Q: What does r2SCAN meta-GGA give for rhombohedral Na₅(N₃)Cl₄ (space group R3̄m)?
A: The magnetic moment is 0.0 μ_B/atom.

Task: estimate the r2SCAN meta-GGA result for KLiSi2O5 (space group P21).
Answer: crystallographic density D_x 2.57 g/cm^3, decomposition energy (negative if stable) -16 meV per atom and cohesive energy (E_coh) 5.69 eV/atom

Q: What does VASP (PBEsol with hybrid band edges) give for tantalum-doped MoS₂ containing 10 mol% WS₂, with a dopant concentration of 10^20.59 cm⁻³, after growth in 10^−2 bar of hydrogen at 1100 °C and anion share 0.7 followed by annealing at 500 °C (remark: hydrogen from H2 or its compound with the anion, whichever gives it the lower chemical potential; in holes, at the solubility limit)?
A: The log10 doping limit (cm⁻³) is 20.59.

Q: What does DFT (PBE) give for cubic Li₂AuGe(111) surface (space group F4̄3m)?
A: The surface energy γ is 0.6 J/m^2.

Task: estimate the DFT (PBE) result for tetragonal TlCu₂S₂ (space group I4/mmm).
Answer: formation energy per atom -0.3 eV/atom

Task: estimate the r2SCAN meta-GGA result for trigonal RaBaPt₂P₂ (space group P3̄m1).
Answer: calculated energy band gap 0.0 eV

Q: What does r2SCAN+rVV10 give for the (112) surface of Zr12P13Se11 (space group Pmm2)?
A: The surface energy γ is 1.2 J/m^2.

Q: What does r2SCAN meta-GGA give for orthorhombic copper aluminium ditelluride (CuAlTe₂) (space group Pna2₁)?
A: The calculated energy band gap is 1.6 eV.
Experiment gives CuAlTe2 (I-42d) a band gap of 2.06 eV.

Q: What does r2SCAN+rVV10 give for LaBiGeO6 (space group P312)?
A: The crystallographic density D_x is 6.90 g/cm^3, the decomposition energy (negative if stable) is 35 meV per atom and the cohesive energy (E_coh) is 5.21 eV/atom.

Task: estimate the r2SCAN meta-GGA result for tetragonal TbCo₂Ge₂ (space group I4/mmm).
Answer: formation energy per atom -0.6 eV/atom

Q: What does r2SCAN with core polarisation give for diamond NV⁻ (side Si, strain ε = (+1, +1, 0)%, ¹³C abundance 0.56%, ²⁹Si abundance 10%)?
A: The isotropic ¹³C hyperfine coupling constant A_iso at C1 is 138 MHz.

Task: estimate the r2SCAN+rVV10 result for trigonal PbSi₂O₆(101̄1) surface (space group P3̄1m).
Answer: semi-local DFT ionization potential (IP) 8.23 eV and electron affinity (semilocal DFT) 6.58 eV

Q: What does r2SCAN meta-GGA give for Si: the Si(001) surface with 1 Al, 2 O and 1 H added, structure f398f0?
A: The E − E_initial is -1.70 eV.

Task: estimate the r2SCAN+D4 result for rhombohedral WTeO₆ (space group R3̄).
Answer: volume per atom 12 Å^3/atom

Q: What does r2SCAN+rVV10 give for rhombohedral BaCu (space group R3̄m)?
A: The volume per atom is 35 Å^3/atom.

Task: estimate the HSE06+D3 result for LaOI (space group P4/nmm).
Answer: calculated energy band gap 4.4 eV
In experiments on LaOI (P4/nmm), the band gap is 4.82 eV (powder, diffuse reflectance).